BaCaW2O8 [I-4, tetragonal] was studied in PBE0@PBE, where its calculated band gap equals 6.85 eV.
Within HSE06, ScBiO2Te [I4mm, tetragonal] is found to have a calculated band gap of 1.10 eV.
Within vdW-DF-cx+U, MoWO5 [Fmm2, orthorhombic] is found to have a calculated band gap of 0.00 eV.
C3Si2 [R3m] was studied in RPBE, where its calculated band gap equals 0.00 eV.
Within PBE0@PBE, sinoite (Si2N2O) (+1.2% uniaxial deformation along [010]) is found to have a calculated band gap of 7.12 eV.
Within PBE, ZrTiN2 [R-3m, rhombohedral] ((0001) in-plane biaxial strain of -1%) is found to have a calculated band gap of 0.00 eV.
Within HSE06@PBE, Zn2Al2O5 [P63/mmc, hexagonal] is found to have a calculated band gap of 4.05 eV.
Within PBEsol, MgCdSSe [Pmm2, orthorhombic] (uniaxially strained by +1% along [010], zero transverse strain) is found to have a calculated band gap of 1.53 eV.
A two-dimensional crystal of ScSbSTe2 was studied in LDA, where its calculated band gap equals 1.08 eV.
Within PBE, Ta2O5 [Pmm2] (+1.6% biaxial strain in the (001) plane) is found to have a calculated band gap of 1.88 eV. Measurements on unstrained Ta2O5 (Amm2) find a band gap of 4.0 eV (powder, diffuse reflectance).
Within HSE06, cubic perovskite CsMnF3 is found to have a calculated band gap of 6.17 eV.
Within HSE06, SnSi7 [P-43m, cubic] ((001) in-plane biaxial strain of +0.5%) is found to have a calculated band gap of 0.74 eV.
GeZrO3 [I4/m, tetragonal] (at 1 GPa) was studied in LDA, where its calculated band gap equals 1.68 eV.
Within HSE06@PBE, Ge3Si3N8 [R-3m] (+2.4% uniaxial strain along [0001], other dimensions held) is found to have a calculated band gap of 3.63 eV.
Within PBE, Mn2CoAgSb2 [R3m] (-2% uniaxial strain along [11-20]) is found to have a calculated band gap of 0.00 eV.
A sheet of BiSbTe3 was studied in HSE06@PBE, where its calculated band gap equals 1.18 eV.
Within HSE06, K4Sb3Br3 [Cm, monoclinic] is found to have a calculated band gap of 0.00 eV.
Within PBE, In4AlP5 [Cm] (-2.25% uniaxial strain along [010]) is found to have a calculated band gap of 0.99 eV. Experimentally, Al0.2In0.8P (P63mc) has a band gap of 1.8 eV (nanostructure, 300 K, broad cathodoluminescence peak assigned to the shell).
Within HSE06@PBE, KSbO3 [Pnma, orthorhombic] ((100) in-plane biaxial strain of +1.2%) (remark: doubtful: a single step from semilocal orbitals may not be sound here) is found to have a calculated band gap of 0.51 eV.
thortveitite (Sc2Si2O7) was studied in PBE, where its calculated band gap equals 4.29 eV.
V2B3 [Cmcm, orthorhombic] ([001]–[010] shear strain: +3%) was studied in PBE, where its calculated band gap equals 0.00 eV.
SnGeSi2O8 [Pm, monoclinic] (at 5 GPa) was studied in GW (G0W0 from PBE), where its calculated band gap equals 4.37 eV.
Within r2SCAN, TaGe [Cmmm, orthorhombic] is found to have a calculated band gap of 0.00 eV.
Within PW91, Sb2O3 [P-3m1, trigonal] is found to have a calculated band gap of 0.38 eV. Measurements on Sb2O3 (senarmontite, Fd-3m) find a band gap of 4.2 eV.